According to mTASK, Ba₂SnWS₆ in Pmn2₁ has a calculated band gap of 0.58 eV. According to HSE06 hybrid DFT, ordered Sc₀.₂Al₀.₄Ga₀.₄N in I4̄m2 (+0.5% biaxial strain in the (001) plane) has a calculated smallest direct gap of 3.712 eV, an energy relative to the unstrained cell of 0.437 meV/atom and a mean in-plane stress, positive in tension of 1.252 GPa. According to r2SCAN meta-GGA, VCuAl in P4/nmm has a density of states within about 0.2 eV of the Fermi level of 0.499 states/eV per atom. At the DFT (PBEsol) level, MgZrNi₄ in F4̄3m shows a Poisson's ratio (Hill average) of 0.296, a longitudinal speed of sound in a polycrystal of 6.073 km/s, a transverse speed of sound in a polycrystal of 3.267 km/s and an elastic Debye temperature of 462.4 K. At the HSE06 hybrid DFT level, FeO₂Br in C2/m shows a largest spin moment on one atom of 4.200 μB. At the MACE-MPA-0 (machine-learned potential) level, ordered Sn₀.₁Si₀.₄Ge₀.₅ in Imm2 (remark: without LO-TO splitting) shows a top optical phonon of 329 cm-1. At the SevenNet-0 (machine-learned potential) level, CrAlF₆ in Fm3̄m shows a volume of 13.4 Å³/atom. According to rigid-ion Morse (force field), ordered Sr₀.₅Ca₀.₅SnO₃ in Pmn2₁ has a volume of 12.9 Å³/atom. According to rVV10, CdSn₃O₄ in I4mm (at 4 GPa) has a calculated band gap of 0.60 eV. According to r2SCAN meta-GGA, Ir₇Ni₃ in C2/m (+2.25% biaxial strain in the (001) plane, other dimensions held) (remark: doubtful) has a net moment of 0.51 μB/atom. At the DFT (PBEsol) level, Y6Co4AgAu in I4/mmm (remark: without LO-TO splitting) shows a top optical phonon of 197 cm-1. At the PET-OMAD-S (machine-learned potential) level, BaCd2 in P6/mmm (remark: without LO-TO splitting) shows a top optical phonon of 108 cm-1. According to HSE06 hybrid DFT, AgAlGeO₄ in C2 has an energy relative to the I-4 order with 100% unlike pairs of 21.27 meV/atom. At the BEEF-vdW level, MgCoGaO₄ in Imma shows a hole mass (harmonic mean over directions) of 2.867 m_e. According to PET-MAD-S 1.6 (machine-learned potential), Cd8SeS3Te4 in Pm (at 1 GPa) has a volume of 29.8 Å³/atom. According to HSE06+D3(BJ), cadmium telluride in R3̄m has a volume of 30.6 Å³/atom. Measurements on CdTe (F-43m) find a volume of 34.01 Å³/atom (diffraction).